Simulation summary

* tetragonal Sc₂O₂Se [I4/mmm], under an applied pressure of 5 GPa: PBEsol V/N 13.8 A^3/atom
* orthorhombic Ru₂CuAl₅ [Pmm2]: PBE V/N 14.1 A^3/atom
* monoclinic InAlB₂N₄ [Pm], +1% (010) biaxial strain: PET-OMat-S (machine-learned potential) V/N 10.7 A^3/atom
* tetragonal BaAg₂As₂ [I4/mmm], +1.5% [100] uniaxial strain: PET-MAD-S 1.6 (machine-learned potential) V/N 23.6 A^3/atom [measured: unstrained BaAg2As2 (I4/mmm): volume 23.02 Å³/atom (295 K, diffraction)]
* CsCaMnO3 [Cmce]: PBE+U V/N 17.3 A^3/atom
* Mg2Hg2TeSe3 [R3m]: PET-OMat-S (machine-learned potential) V/N 30.6 A^3/atom
* orthorhombic Hg₅S₃SeTe [Imm2]: PET-OMat-S+D3(BJ) (machine-learned potential) V/N 28.4 A^3/atom
* tetragonal Fe₆PtAg [P4/mmm]: PBEsol V/N 12.6 A^3/atom